Computed values

Within PBEsol, the (111) surface of W (space group Im-3m) (4.6 Å film) is found to have a surface energy of 3.9 J/m^2. When W (Im-3m) is measured, the mean surface energy is 2.8 J/m² (crystal-vapor).
The neutral point defect v_{Rb} in RbAuSe (space group Cmcm, #63) (24-atom supercell at +1.6% equibiaxial strain parallel to (100), pure elements as reservoirs) was studied in PBEsol, where its formation energy E_f equals 2.7 eV.
The (11-20) surface of PtAg (space group P-6m2) (5.6 Å film) was studied in PBE, where its surface energy equals 1.4 J/m^2.
Within r²SCAN, the point defect Ag_{Pd} in FePdSi4 (space group R-3m, #166) (on 1 of 4 sublattice sites) is found to have a lattice parameter a of 3.765 Å, a cell parameter along the c axis of 21.04 Å, a mean distance between the dopant and its 8 nearest neighbours of 2.609 Å and an atomic volume change ΔΩ/Ω_0 of 1.323 %.
the (100) SrAuSi3 surface (space group I4mm, #107) (d_slab = 8.8 Å) was studied in r²SCAN, where its surface energy equals 0.7 J/m^2.
Within LDA, the (11-20) MgCdZnO3 surface (space group P3m1, #156) (d_slab = 9.4 Å) is found to have a conduction band minimum below the vacuum level of 4.8 eV.
MgO (space group Fm-3m) was studied in HSE06@PBE, where its theoretical band gap equals 6.5 eV. As measured, MgO (Fm-3m) has a band gap of 7.8 eV (rock-salt, approximate).
Within PBE, the (100) surface of Pb4SnS4Se (space group I4mm) (6.4 Å film) is found to have a conduction band minimum below the vacuum level of 4.0 eV.
The point defect Mg_{Ca} in CaNiH3 (space group R-3m, #166) (on 1 of 7 sublattice sites) was studied in SevenNet-l3i5 (machine-learned potential), where its substitutional energy equals 1.4 eV.
Within PBE, the point defect Br_{Te} (6-fold site) in a sheet of Sb2Te3 (x_Br = 16.7%) is found to have a separation of the outermost nuclei along the surface normal of 7.344 Å, a mean distance between the dopant and its 6 nearest neighbours of 3.254 Å and a relative change in area per atom of 2.439 %.
Within SevenNet-l3i5 (machine-learned potential), a neutral Be-on-Ti antisite (next to 6 Be, 2 Ga and 6 Ti) in Be2GaTi3 (space group P-3m1) (36-atom cell, from the pure elements) is found to have a formation energy E_f of 0.8 eV.
Within PBEsol, the (100) TiGeO4 surface (space group Cmmm, #65) (d_slab = 9.6 Å) is found to have a ⟨d_NN⟩ of 1.858 Å, a film thickness t from the outermost nuclear positions of 8.787 Å and a closest atom–atom distance of 1.810 Å.
Within optB88-vdW, V2MnFe (space group P4/mmm) is found to have a magnetization M of 0.1 μB per atom.
A sheet of SnO (space group Pmn21) (4 layers) was studied in optB86b-vdW, where its VBM depth below vacuum equals 5.1 eV. Measurements on SnO (P4/nmm) find an ionisation energy of 4.65 eV (film, p-type, measured in air, photoelectron spectroscopy in air).
Within r2SCAN+D3(BJ)-ATM, NaCuO2 (space group C2/m, #12) is found to have a cell volume per atom of 11 Å³/atom. Experiment gives it a volume of 11.45 Å³/atom (diffraction).
Within PBEsol, the (001) TiSiO4 surface (space group P2/c, #13) (d_slab = 8.9 Å) is found to have a ⟨d_NN⟩ of 1.798 Å, a film thickness t from the outermost nuclear positions of 7.498 Å and a closest atom–atom distance of 1.735 Å.